{"formula": "ScPt2Zn2", "sg": "P4/mmm", "xc": "DFT-PBEsol", "bulk modulus [GPa]": 137}
{"formula": "sodium bismuth sulfide", "sg": "I41/amd", "case": "-0.5% uniaxial strain along [110]", "xc": "HSE06@PBE", "calculated bandgap [eV]": 1.2, "measured": "NaBiS2 (alloy, Fm-3m): band gap = 1.4 eV (nanostructure, optical absorption)"}
{"formula": "Sr3NbFe2O9", "sg": "P-3m1", "xc": "DFT-HSE06", "calculated bandgap [eV]": 0.0}
{"formula": "CuNiO2", "sg": "C2/m", "case": "spins parallel", "xc": "DFT-r2SCAN", "atomic volume [Å3/atom]": 10}
{"formula": "CoNi2Al3", "sg": "P4/mmm", "xc": "DFT-PBEsol", "atomic volume [Å3/atom]": 12}
{"formula": "HfZr", "sg": "P-6m2", "case": "+2% biaxial strain in the (0001) plane", "xc": "SevenNet-l3i5 (machine-learned potential)", "remark": "without LO-TO splitting", "top zone-centre optical mode [cm^-1]": 119}
{"formula": "Mn2FeIr2CoGa2", "sg": "P-4m2", "xc": "MACE-MPA-0 (machine-learned potential)", "Voigt–Reuss–Hill shear modulus [GPa]": 75.07, "Hill-averaged Young's modulus [GPa]": 198.6, "elastic stiffness constant C11 [GPa]": 323.0, "elastic stiffness constant C12 [GPa]": 73.16, "elastic stiffness constant C13 [GPa]": 165.0, "elastic stiffness constant C33 [GPa]": 230.0}
{"formula": "CoCu2", "sg": "P-3m1", "xc": "mBEEF", "atomic volume [Å3/atom]": 11}